DFT results

When orthorhombic ZnLa₂O₄ in Pnma is calculated with Boltzmann equation in the hybrid HSE06, the off-diagonal share of the lattice thermal conductivity at room temperature in an HSE06 BTE calculation is 12.00 %, the highest-to-lowest directional ratio of lattice thermal conductivity κl at room temperature obtained by solving the BTE with HSE06 is 1.65, the κL along the lowest-κ direction at room temperature (HSE06, BTE) is 2.62 W/(m·K), the mean relative phonon linewidth at room temperature (BTE, HSE06) is 3.80 %, the direction-averaged lattice thermal conductivity κ_lat at room temperature from the HSE06 phonon BTE is 3.51 W/(m·K) and the directionally averaged HSE06 κL at room temperature with 20 nm grains is 1.54 W/(m·K). Measurements on GeO2 (P42/mnm) find a thermal conductivity of 52.9 W/(m K) (film, 1100 nm, along c, 300 K, time-domain thermoreflectance). We ran Boltzmann equation in the hybrid HSE06 on rutile GeO₂ and found that its off-diagonal share of the lattice thermal conductivity at room temperature in an HSE06 BTE calculation is 1.00 %, its highest-to-lowest directional ratio of lattice thermal conductivity κl at room temperature obtained by solving the BTE with HSE06 is 1.64, its κL along the lowest-κ direction at room temperature (HSE06, BTE) is 38.29 W/(m·K), its mean relative phonon linewidth at room temperature (BTE, HSE06) is 0.90 % and its average lattice thermal conductivity at room temperature (HSE06) is 46.5 W/(m·K). We ran Boltzmann equation in the hybrid HSE06 on tetragonal AlInLi₂Te₄ in I-4 and found that its off-diagonal share of the lattice thermal conductivity at room temperature in an HSE06 BTE calculation is 1.01 %, its highest-to-lowest directional ratio of lattice thermal conductivity κl at room temperature obtained by solving the BTE with HSE06 is 1.40, its κL along the lowest-κ direction at room temperature (HSE06, BTE) is 4.64 W/(m·K), its mean relative phonon linewidth at room temperature (BTE, HSE06) is 1.28 % and its average lattice thermal conductivity at room temperature (HSE06) is 5.25 W/(m·K). When Ba3FeNb2O9 in P-3m1 is calculated with Boltzmann equation in the hybrid HSE06, the off-diagonal share of the lattice thermal conductivity at room temperature in an HSE06 BTE calculation is 12.79 % and the average frequency-normalised phonon broadening at room temperature at the HSE06 level is 2.5 %. When AlGdO₃ perovskite is calculated with Boltzmann equation in the hybrid HSE06, the off-diagonal share of the lattice thermal conductivity at room temperature in an HSE06 BTE calculation is 6.58 % and the mean relative phonon linewidth at room temperature (BTE, HSE06) is 1.78 %. When monoclinic GaLaTe₂ in P2₁/m is calculated with Boltzmann equation in the hybrid HSE06, the off-diagonal share of the lattice thermal conductivity at room temperature in an HSE06 BTE calculation is 13.00 %, the highest-to-lowest directional ratio of lattice thermal conductivity κl at room temperature obtained by solving the BTE with HSE06 is 1.12, the κL along the lowest-κ direction at room temperature (HSE06, BTE) is 1.13 W/(m·K), the mean relative phonon linewidth at room temperature (BTE, HSE06) is 5.40 %, the direction-averaged lattice thermal conductivity κ_lat at room temperature from the HSE06 phonon BTE is 1.20 W/(m·K) and the directionally averaged HSE06 κL at room temperature with 20 nm grains is 0.630 W/(m·K). When cobalt blue (Al₂CoO₄) is calculated with Boltzmann equation in the hybrid HSE06, the off-diagonal share of the lattice thermal conductivity at room temperature in an HSE06 BTE calculation is 3.17 % and the mean relative phonon linewidth at room temperature (BTE, HSE06) is 0.79 %. When rhombohedral Lu₂GeTe in R-3m is calculated with Boltzmann equation in the hybrid HSE06, the off-diagonal share of the lattice thermal conductivity at room temperature in an HSE06 BTE calculation is 0.63 % and the mean relative phonon linewidth at room temperature (BTE, HSE06) is 0.59 %. We ran Boltzmann equation in the hybrid HSE06 on La4MgMo2O12 in P-1 and found that its off-diagonal share of the lattice thermal conductivity at room temperature in an HSE06 BTE calculation is 21.43 % and its average frequency-normalised phonon broadening at room temperature at the HSE06 level is 4.5 %. When tetragonal AlLiSe₂ in I-42d is calculated with Boltzmann equation in the hybrid HSE06, the off-diagonal share of the lattice thermal conductivity at room temperature in an HSE06 BTE calculation is 1.00 %, the highest-to-lowest directional ratio of lattice thermal conductivity κl at room temperature obtained by solving the BTE with HSE06 is 1.32, the HSE06 lattice thermal conductivity along the least conductive direction at room temperature is 10.97 W/(m·K), the mean relative phonon linewidth at room temperature (BTE, HSE06) is 1.20 % and the direction-averaged lattice thermal conductivity κ_lat at room temperature from the HSE06 phonon BTE is 12.14 W/(m·K). In experiments on Y2O3 (cubic, Ia-3), the thermal conductivity is 13.4 W/(m K) (single crystal). We ran Boltzmann equation in the hybrid HSE06 on Gd2S3-type Y₂O₃ and found that its off-diagonal share of the lattice thermal conductivity at room temperature in an HSE06 BTE calculation is 21.65 %, its highest-to-lowest directional ratio of lattice thermal conductivity κl at room temperature obtained by solving the BTE with HSE06 is 2.65, its κL along the lowest-κ direction at room temperature (HSE06, BTE) is 1.62 W/(m·K), its mean relative phonon linewidth at room temperature (BTE, HSE06) is 4.88 % and its average lattice thermal conductivity at room temperature (HSE06) is 2.91 W/(m·K). When Ca4CdSe5 in R3m is calculated with Boltzmann equation in the hybrid HSE06, the off-diagonal share of the lattice thermal conductivity at room temperature in an HSE06 BTE calculation is 3.51 %, the highest-to-lowest directional ratio of lattice thermal conductivity κl at room temperature obtained by solving the BTE with HSE06 is 1.90, the κL along the lowest-κ direction at room temperature (HSE06, BTE) is 2.23 W/(m·K), the mean relative phonon linewidth at room temperature (BTE, HSE06) is 1.90 %, the direction-averaged lattice thermal conductivity κ_lat at room temperature from the HSE06 phonon BTE is 3.57 W/(m·K) and the directionally averaged HSE06 κL at room temperature with 20 nm grains is 1.8 W/(m·K). We ran Boltzmann equation in the hybrid HSE06 on orthorhombic SnZnN₂ in Pna2₁ and found that its off-diagonal share of the lattice thermal conductivity at room temperature in an HSE06 BTE calculation is 0.55 %, its highest-to-lowest directional ratio of lattice thermal conductivity κl at room temperature obtained by solving the BTE with HSE06 is 1.08, its κL along the lowest-κ direction at room temperature (HSE06, BTE) is 44.07 W/(m·K), its mean relative phonon linewidth at room temperature (BTE, HSE06) is 0.43 % and its average lattice thermal conductivity at room temperature (HSE06) is 45.8 W/(m·K). When trigonal ordered Cd₀.₂Zn₀.₈S in P3m1 is calculated with Boltzmann equation in the hybrid HSE06, the off-diagonal share of the lattice thermal conductivity at room temperature in an HSE06 BTE calculation is 1.30 %, the highest-to-lowest directional ratio of lattice thermal conductivity κl at room temperature obtained by solving the BTE with HSE06 is 1.71, the κL along the lowest-κ direction at room temperature (HSE06, BTE) is 8.30 W/(m·K), the mean relative phonon linewidth at room temperature (BTE, HSE06) is 1.86 % and the average lattice thermal conductivity at room temperature (HSE06) is 12.2 W/(m·K). We ran Boltzmann equation in the hybrid HSE06 on rhombohedral TiCdO₃ and found that its off-diagonal share of the lattice thermal conductivity at room temperature in an HSE06 BTE calculation is 8.00 %, its highest-to-lowest directional ratio of lattice thermal conductivity κl at room temperature obtained by solving the BTE with HSE06 is 1.20, its HSE06 lattice thermal conductivity along the least conductive direction at room temperature is 4.90 W/(m·K), its mean relative phonon linewidth at room temperature (BTE, HSE06) is 3.20 % and its direction-averaged lattice thermal conductivity κ_lat at room temperature from the HSE06 phonon BTE is 5.59 W/(m·K). When triclinic InZn₃CuS₅ in P1 is calculated with Boltzmann equation in the hybrid HSE06, the off-diagonal share of the lattice thermal conductivity at room temperature in an HSE06 BTE calculation is 1.94 %, the highest-to-lowest directional ratio of lattice thermal conductivity κl at room temperature obtained by solving the BTE with HSE06 is 1.18, the κL along the lowest-κ direction at room temperature (HSE06, BTE) is 10.70 W/(m·K), the mean relative phonon linewidth at room temperature (BTE, HSE06) is 2.34 %, the direction-averaged lattice thermal conductivity κ_lat at room temperature from the HSE06 phonon BTE is 11.51 W/(m·K) and the directionally averaged HSE06 κL at room temperature with 20 nm grains is 1.73 W/(m·K). We ran Boltzmann equation in the hybrid HSE06 on tetragonal Lu₂TeO₆ in P4₂/mnm and found that its off-diagonal share of the lattice thermal conductivity at room temperature in an HSE06 BTE calculation is 1.96 %, its highest-to-lowest directional ratio of lattice thermal conductivity κl at room temperature obtained by solving the BTE with HSE06 is 1.07, its HSE06 lattice thermal conductivity along the least conductive direction at room temperature is 13.89 W/(m·K), its mean relative phonon linewidth at room temperature (BTE, HSE06) is 1.21 % and its direction-averaged lattice thermal conductivity κ_lat at room temperature from the HSE06 phonon BTE is 14.54 W/(m·K). When Zn3Ta2O8 in C2/c is calculated with Boltzmann equation in the hybrid HSE06, the off-diagonal share of the lattice thermal conductivity at room temperature in an HSE06 BTE calculation is 6.17 %, the highest-to-lowest directional ratio of lattice thermal conductivity κl at room temperature obtained by solving the BTE with HSE06 is 1.30, the κL along the lowest-κ direction at room temperature (HSE06, BTE) is 5.72 W/(m·K), the mean relative phonon linewidth at room temperature (BTE, HSE06) is 2.05 % and the average lattice thermal conductivity at room temperature (HSE06) is 6.52 W/(m·K). When ZnTe (F-43m) is measured, the thermal conductivity is 0.18 W/(cm K) (300 K, lattice part). When hexagonal ZnTe in P6₃mc is calculated with Boltzmann equation in the hybrid HSE06, the off-diagonal share of the lattice thermal conductivity at room temperature in an HSE06 BTE calculation is 0.28 %, the highest-to-lowest directional ratio of lattice thermal conductivity κl at room temperature obtained by solving the BTE with HSE06 is 1.04, the κL along the lowest-κ direction at room temperature (HSE06, BTE) is 14.88 W/(m·K), the mean relative phonon linewidth at room temperature (BTE, HSE06) is 0.96 % and the average lattice thermal conductivity at room temperature (HSE06) is 15.07 W/(m·K). Experimentally, FeSi2 (Cmce) has a thermal conductivity of 11.7 W/(m K) (298 K). When FeSi2 in Cmce is calculated with Boltzmann equation in the hybrid HSE06, the off-diagonal share of the lattice thermal conductivity at room temperature in an HSE06 BTE calculation is 2.62 %, the highest-to-lowest directional ratio of lattice thermal conductivity κl at room temperature obtained by solving the BTE with HSE06 is 1.05, the κL along the lowest-κ direction at room temperature (HSE06, BTE) is 28.44 W/(m·K), the mean relative phonon linewidth at room temperature (BTE, HSE06) is 0.33 % and the average lattice thermal conductivity at room temperature (HSE06) is 29.03 W/(m·K). We ran Boltzmann equation in the hybrid HSE06 on rhombohedral ordered CdTe₀.₈S₀.₂ in R3m and found that its off-diagonal share of the lattice thermal conductivity at room temperature in an HSE06 BTE calculation is 2.66 %, its highest-to-lowest directional ratio of lattice thermal conductivity κl at room temperature obtained by solving the BTE with HSE06 is 1.01, its κL along the lowest-κ direction at room temperature (HSE06, BTE) is 3.99 W/(m·K), its mean relative phonon linewidth at room temperature (BTE, HSE06) is 3.34 % and its average lattice thermal conductivity at room temperature (HSE06) is 4 W/(m·K). We ran Boltzmann equation in the hybrid HSE06+D3 on Ge5Te6 in R-3m (remark: relaxed again to a volume 9% smaller than its try's) and found that its off-diagonal share of the lattice thermal conductivity at room temperature in an HSE06 BTE calculation is 12.89 % and its average frequency-normalised phonon broadening at room temperature at the HSE06 level is 1.8 %. We ran Boltzmann equation in the hybrid HSE06 on chalcopyrite CuBSe₂ in I-42d and found that its off-diagonal share of the lattice thermal conductivity at room temperature in an HSE06 BTE calculation is 2.80 %, its highest-to-lowest directional ratio of lattice thermal conductivity κl at room temperature obtained by solving the BTE with HSE06 is 1.14, its κL along the lowest-κ direction at room temperature (HSE06, BTE) is 6.22 W/(m·K), its average frequency-normalised phonon broadening at room temperature at the HSE06 level is 1.5 % and its direction-averaged lattice thermal conductivity κ_lat at room temperature from the HSE06 phonon BTE is 6.50 W/(m·K). We ran Boltzmann equation in the hybrid HSE06 on cubic NiMg₃O₄ in Pm-3m and found that its off-diagonal share of the lattice thermal conductivity at room temperature in an HSE06 BTE calculation is 1.71 % and its average frequency-normalised phonon broadening at room temperature at the HSE06 level is 0.9 %. When triclinic MgCuP₂O₇ in P-1 is calculated with Boltzmann equation in the hybrid HSE06, the off-diagonal share of the lattice thermal conductivity at room temperature in an HSE06 BTE calculation is 11.80 % and the mean relative phonon linewidth at room temperature (BTE, HSE06) is 2.16 %. We ran Boltzmann equation in the hybrid HSE06 on monoclinic PdSeO₄ in C2/c and found that its off-diagonal share of the lattice thermal conductivity at room temperature in an HSE06 BTE calculation is 4.38 %, its highest-to-lowest directional ratio of lattice thermal conductivity κl at room temperature obtained by solving the BTE with HSE06 is 2.50, its κL along the lowest-κ direction at room temperature (HSE06, BTE) is 3.47 W/(m·K), its average frequency-normalised phonon broadening at room temperature at the HSE06 level is 2.3 % and its average lattice thermal conductivity at room temperature (HSE06) is 6.27 W/(m·K). We ran Boltzmann equation in the hybrid HSE06 on CaLaAlO4 in I4mm and found that its off-diagonal share of the lattice thermal conductivity at room temperature in an HSE06 BTE calculation is 8.20 %, its highest-to-lowest directional ratio of lattice thermal conductivity κl at room temperature obtained by solving the BTE with HSE06 is 1.51, its HSE06 lattice thermal conductivity along the least conductive direction at room temperature is 4.76 W/(m·K), its mean relative phonon linewidth at room temperature (BTE, HSE06) is 3.13 % and its direction-averaged lattice thermal conductivity κ_lat at room temperature from the HSE06 phonon BTE is 6.39 W/(m·K). When tetragonal WAl₂O₆ in P4₂/mnm is calculated with Boltzmann equation in the hybrid HSE06, the off-diagonal share of the lattice thermal conductivity at room temperature in an HSE06 BTE calculation is 4.86 %, the highest-to-lowest directional ratio of lattice thermal conductivity κl at room temperature obtained by solving the BTE with HSE06 is 1.21, the κL along the lowest-κ direction at room temperature (HSE06, BTE) is 11.19 W/(m·K), the mean relative phonon linewidth at room temperature (BTE, HSE06) is 1.61 %, the direction-averaged lattice thermal conductivity κ_lat at room temperature from the HSE06 phonon BTE is 12.77 W/(m·K) and the directionally averaged HSE06 κL at room temperature with 20 nm grains is 4.88 W/(m·K). When ilmenite-type LiAsO₃ in R-3 is calculated with Boltzmann equation in the hybrid HSE06, the off-diagonal share of the lattice thermal conductivity at room temperature in an HSE06 BTE calculation is 2.00 %, the highest-to-lowest directional ratio of lattice thermal conductivity κl at room temperature obtained by solving the BTE with HSE06 is 5.10, the κL along the lowest-κ direction at room temperature (HSE06, BTE) is 5.94 W/(m·K), the mean relative phonon linewidth at room temperature (BTE, HSE06) is 1.50 % and the average lattice thermal conductivity at room temperature (HSE06) is 22.19 W/(m·K). When rhombohedral Sn₃Bi₂Te₆ in R-3m is calculated with Boltzmann equation in the hybrid HSE06+D3 (remark: relaxed again to a volume 9% smaller than its try's), the off-diagonal share of the lattice thermal conductivity at room temperature in an HSE06 BTE calculation is 16.09 % and the mean relative phonon linewidth at room temperature (BTE, HSE06) is 2.20 %. When tetragonal ZnBeGe₂Sb₄ in I-42m is calculated with Boltzmann equation in the hybrid HSE06, the off-diagonal share of the lattice thermal conductivity at room temperature in an HSE06 BTE calculation is 0.00 % and the mean relative phonon linewidth at room temperature (BTE, HSE06) is 0.50 %. When monoclinic FeO in C2/c is calculated with Boltzmann equation in the hybrid HSE06, the off-diagonal share of the lattice thermal conductivity at room temperature in an HSE06 BTE calculation is 4.42 % and the mean relative phonon linewidth at room temperature (BTE, HSE06) is 4.10 %.